Simulation summary

| Crystal | Space group | System | experiment | Functional | Remark | Result |
|---|---|---|---|---|---|---|
| trigonal Fe2N (iron nitride) | P-31m, No. 162 | - | Fe2N (ζ, Pbcn): saturation moment per atom 0.033 μB | GGA-PBEsol | - | total magnetic moment per atom 0.89 Bohr magnetons per atom |
| rhombohedral Co4Ag3 intermetallic | R-3m, No. 166 | +1.5% uniaxial strain along [11-20] | - | r²SCAN | - | total magnetic moment per atom 1.06 Bohr magnetons per atom |
| cubic BaAsO3 | Fm-3m, No. 225 | - | - | SevenNet-l3i5 (machine-learned potential) | - | bulk modulus B0 119 GPa |
| monoclinic NbMoCu2Al4 intermetallic | C2, No. 5 | - | - | HSE06 | - | enthalpy of formation -0.19 eV/atom |
| monoclinic C8H6Te2 | P21/c, No. 14 | - | - | SOGGA11 | doubtful: it includes the strain energy of another functional's geometry | enthalpy of formation 0.25 eV/atom |
| orthorhombic PbZrO3 (lead zirconium oxide) | Amm2, No. 38 | - | - | r²SCAN | - | enthalpy of formation -2.76 eV/atom |
| trigonal MgPb5Se3Te3 | P3m1, No. 156 | - | - | MACE-MPA-0 (machine-learned potential) | without LO-TO splitting | highest-frequency Γ mode without LO–TO splitting 206 1/cm |
| trigonal Ag8Li intermetallic | P-3m1, No. 164 | on the lattice of Ag8Cu | - | HSE06 | - | density of states within about 0.2 eV of the Fermi energy 0.232 states/eV per atom |
| K2SrCd2Te4 | C2/m | - | - | mBJ | - | average electron effective mass 0.50 m_e |
| TlSb2 | P6/mmm | - | - | MACE-MPA-0 (machine-learned potential) | - | bulk modulus B0 44 GPa |
| triclinic Zr10CrW intermetallic | P-1, No. 2 | +0.8% biaxial strain in the (001) plane | - | r²SCAN | - | density of states within about 0.4 eV of the Fermi energy 1.278 states/eV per atom; strain energy Es 1.493 meV per atom; average in-plane stress (tensile positive) 1.252 GPa |
| trigonal GaBNSb | P3m1, No. 156 | on the lattice of AlBNSb | - | r2SCAN+rVV10 | - | density of states within about 0.4 eV of the Fermi energy 0.140 states/eV per atom |
| monoclinic H2TeNF5 | P21, No. 4 | at 1.5 GPa | H2TeNF5 (P21): a = 5.163, b = 9.083, c = 5.262 Å (single crystal, 160 K, single-crystal X-ray diffraction, on the paper's own axes) | rev-vdW-DF2 | - | unit-cell parameter a 5.011 Å; b lattice parameter 8.651 Å; lattice parameter c 5.026 Å; density 3.909 g/cm3; average distance from each atom to its closest neighbor 1.603 Å; shortest N–neighbor distance in the first coordination shell 1.031 Å |
| stannite CdCu2SiTe4 | I-42m, No. 121 | - | - | r²SCAN | - | orientationally averaged effective hole mass (harmonic average) 0.195 m_e |
| wurtzite CdSe | - | -2.4% uniaxial strain along [1-100] | unstrained CdSe (P63mc): electron mass 0.13 m_e (at Γ) | mBJ | - | average electron effective mass 0.17 m_e |
| trigonal NiLaO6Br | P312, No. 149 | - | - | r2SCAN+rVV10 | not the ground state | largest atomic spin magnetic moment 1.655 μ_B |
| Ir6InAl | P4/mmm | - | - | HSE06 | - | calculated bandgap energy 0.00 eV |
| orthorhombic RuF2Cl2 | Cmmm, No. 65 | on the lattice of RuF2Br2 | - | LDA | - | largest atomic spin magnetic moment 0.949 μ_B |
| hexagonal RbScS2 (rubidium scandium sulfide) | P63/mmc, No. 194 | - | - | HSE06 | - | calculated Eg (direct) 3.704 eV |
| monoclinic Sb2STe2 | Cm, No. 8 | - | - | r2SCAN+D3(BJ) | - | orientationally averaged effective hole mass (harmonic average) 0.365 m_e |
| tetragonal SrPbSn2O6 (strontium lead tin oxide) | I-42m, No. 121 | -1.5% biaxial strain in the (100) plane | - | r2SCANh | - | calculated Eg (direct) 3.745 eV; 50th-percentile optical transition energy 9.130 eV |
| tetragonal CoFeAl intermetallic | I4mm, No. 107 | - | - | GGA-PBEsol | - | total magnetic moment per atom 1.05 Bohr magnetons per atom |
| La2InO2 | I4/mmm | -0.8% biaxial strain in the (001) plane | - | r²SCAN | - | density of states within about 0.2 eV of the Fermi energy 0.838 states/eV per atom; strain energy Es 0.634 meV per atom; average in-plane stress (tensile positive) -0.902 GPa |
| tetragonal TaMnPd6 intermetallic | P4/mmm, No. 123 | - | - | GGA-PBEsol | - | bulk modulus B0 207 GPa |